Simulation summary

dimorphite (As4S3) (Pnma), at 1 GPa; HSE06+D3; lattice constant a 9.061 Å; lattice constant b 7.768 Å; cell parameter along the c axis 10.18 Å; mass per unit volume 3.669 g cm⁻³; average nearest-neighbor distance 2.213 Å; smallest first-neighbour distance of sulfur 2.209 Å; vs lab value: As4S3 (Pnma): a = 9.12, b = 7.99, c = 10.1 Å (diffraction, on the paper's own axes); As4S3 (α-dimorphite, Pnma) at ambient pressure: density = 3.55 g/cm³ (directly measured density)
rhombohedral TaNbRuCo3 (R3m, #160), (11-20) biaxial strain, ε = +2.4%; DFT-PBEsol; lattice constant a 4.803 Å; cell parameter along the c axis 12.26 Å; mass per unit volume 11.47 g cm⁻³; average nearest-neighbor distance 2.498 Å; smallest first-neighbour distance of niobium 2.763 Å; d_max from Nb to its first coordination shell 3.016 Å